Computed values

Calculations on a P_{Si} center (next to 4 Si) in GeSi2 (P3m1) (1 out of 16) with r²SCAN yield a unit-cell parameter a of 3.900 angstrom, a unit-cell parameter c of 9.429 angstrom, a ⟨d⟩ from the doped site to its 4 NNs of 2.354 angstrom and an atomic volume change ΔΩ/Ω0 of -0.888 %. With PBE+D3(BJ), we obtain for As substituting for Se (next to 3 Mo) in MoVS2Se2 (P3m1) (1 in 8) a unit-cell parameter a of 3.220 angstrom, a unit-cell parameter c of 11.97 angstrom, a ⟨d⟩ from the doped site to its 3 NNs of 2.556 angstrom and an atomic volume change ΔΩ/Ω0 of -1.003 %. Calculations on the (110) surface of HfTiO4 (I41md) (7.1 Å film) with PW91 yield a CBM depth below vacuum of 5.23 eV. With GGA-PBE, we obtain for CrCs2S2 (Ibam) a DOS within ~0.4 eV of EF of 0.440 states/eV per atom, a spin polarization P close to the Fermi level of 98.71 % and a max. atomic spin moment ms of 3.217 μB. With GGA-PBEsol, we obtain for a neutral Zr vacancy in HfZr4N5 (I4/m) (30-atom cell, from the pure elements) an E_f of 3.01 eV. With GGA-PBE, we obtain for a (110) thin film of nickel monoaluminide (≈14-Å-thick layer) a DOS within ~0.2 eV of EF of 0.515 states/eV per atom. With r²SCAN, we obtain for a neutral V_{Nb} center in a sheet of Nb2PdS6 (supercell size: 27 atoms) (remark: doubtful: the average over energy may be far from the value at the Fermi level itself, and can even change the other way) a DOS within ~0.4 eV of EF of 0.178 states/eV per atom. Calculations on HgCdTe2 (P-4m2) with GGA-PBEsol yield a bulk elastic modulus of 42 GPa. Calculations on the (110) surface of chalcopyrite CuGaSe2 (I-42d) (6.0 Å film) with GGA-PBE yield an ionization potential (IP) of 5.32 eV. Calculations on a (1 0 0) slab of thorium diantimonide (P4/nmm) (8.7 Å thin film) with rev-vdW-DF2 yield a workfunction of 4.97 eV. Measurements on undoped CdS (wurtzite, P63mc) find a band gap of 2.42 eV (at Γ). Calculations on a Zn_{Cd} center in greenockite (cadmium monosulfide) (1 out of 18) with HSE06@PBE yield a theoretical largest gap near EF of 2.274 eV and a theoretical gap between the highest occupied and lowest unoccupied levels of 2.274 eV. Measurements on BN (hexagonal (layered), P63/mmc) find a smallest direct gap of 6.42 eV (film, 300 K, photocurrent excitation spectroscopy). Calculations on a (11-20) slab of w-boron nitride (7.7 Å thin film) with GGA-PBE yield a theoretical lowest direct bandgap of 4.229 eV. With EAM (force field), we obtain for the (110) surface of Fe3Co2Ni (P4/mmm) (6.0 Å film) a surface energy per unit area of 1.70 J m⁻². With r2SCAN0+D4, we obtain for a (1 0 0) slab of Na3K2Cl5 (I4/mmm) (8.4 Å thin film) a theoretical lowest direct bandgap of 6.758 eV. Calculations on a neutral V_{O} center (4-fold site) in boehmite (HAlO2) (Cmc21) (+0.8% biaxial strain in the (010) plane, 32-atom supercell) with PBE+D3(BJ) yield a theoretical largest gap near EF of 3.468 eV and a theoretical gap between the highest occupied and lowest unoccupied levels of 3.468 eV. Calculations on a neutral Li_{i} center in γ-magnesium dihydride (H-rich case, periodic cell with 24 atoms) with MACE-MPA-0+D3(BJ) (machine-learned potential) yield an E_f of 0.08 eV. With PBE+D3(BJ), we obtain for a neutral Sn vacancy (site 1 of 4) in Sn4SSe7 (Pm) (24-atom cell, from the pure elements) an E_f of 2.72 eV. Calculations on Ru2NbTa (P4/mmm) with PET-MAD-S 1.6 (machine-learned potential) yield an elastic modulus C44 of 33.58 GPa, an isotropic Poisson ratio (VRH) of 0.383, an isotropic aggregate VP of 4.578 km/s, a speed of sound (shear waves, polycrystal) of 1.997 km/s and a Debye characteristic temperature from elastic data of 266.9 K. Calculations on a (0001) slab of beta-trisilicon tetranitride (7.3 Å thin film) with PBE+D3 yield an ionization potential (IP) of 5.57 eV. Calculations on a neutral Ta vacancy in TaWS2Se2 (P-6m2) (24-atom cell) with PBE+D3(BJ) (remark: doubtful) yield a DOS within ~0.4 eV of EF of 0.229 states/eV per atom. Calculations on orthorhombic PtSi (Pnma) with revPBE yield a DOS within ~0.2 eV of EF of 0.221 states/eV per atom. With WC, we obtain for a neutral Si interstitial in CoNi3Si8 (Cmmm) (24-atom cell, from the pure elements) (remark: doubtful: it includes the strain energy of another functional's geometry) an E_f of 4.45 eV. Calculations on the (001) surface of PtPdZn2 (Cmcm) (4.0 Å film) with GGA-PBE (remark: doubtful: it includes the strain energy of another functional's geometry) yield a surface energy per unit area of 1.30 J m⁻². Calculations on a neutral V_{Y} center in yttrium hexaboride (Pm-3m) (Y-rich case, periodic cell with 28 atoms) with GGA-PBE yield an E_f of 2.76 eV.